First-principles data

We ran HSE06+D3 on thiourea (CH4N2S) phase VI and found that its calculated band gap E_g is 4.64 eV. When Fe2Pt3Ni2 intermetallic [Cm] (-3% biaxial strain in (010), no Poisson relaxation) is calculated with PBEsol+DMFT, the calculated band gap E_g is 0.00 eV. When Ga2Se3 (gallium(III) selenide) [P6_1] is calculated with HSE06 hybrid DFT, the calculated band gap E_g is 1.96 eV. In the lab, Ga2Se3 (Cc) shows a band gap of 2.28 eV (optical absorption edge). We ran DSH on C6H3I3 [P2_12_12_1] (pressure: 3 GPa) and found that its calculated band gap E_g is 4.40 eV. When Hf3Nb3Pt2 intermetallic [Pmm2] is calculated with HSE06 hybrid DFT, the calculated band gap E_g is 0.00 eV. We ran r2SCAN meta-GGA on Co3FePdNi3 intermetallic [P4mm] (remark: doubtful: the cell isn't fully relaxed) and found that its calculated band gap E_g is 0.00 eV. We ran MGGAC on SrMnCl4 [P2/m] (on the lattice of CaMnCl4) and found that its calculated band gap E_g is 3.63 eV. When magnesium zinc oxide (Mg3ZnO4) [Cmmm] is calculated with r2SCAN meta-GGA, the calculated band gap E_g is 4.21 eV. When Nb3Ru5Ir4 [Pmmm] is calculated with r²SCAN+rVV10, the calculated band gap E_g is 0.00 eV. We ran HSE06 hybrid DFT on Ni2AgAl4 intermetallic [R-3m] and found that its calculated band gap E_g is 0.00 eV. We ran HSE06 hybrid DFT on Cd2Hg2SeTe3 [Cm] and found that its calculated band gap E_g is 0.36 eV. We ran AM05 on Sc6Ru4FeCo [P4/mmm] (+3% uniaxial strain along [100]) and found that its calculated band gap E_g is 0.00 eV.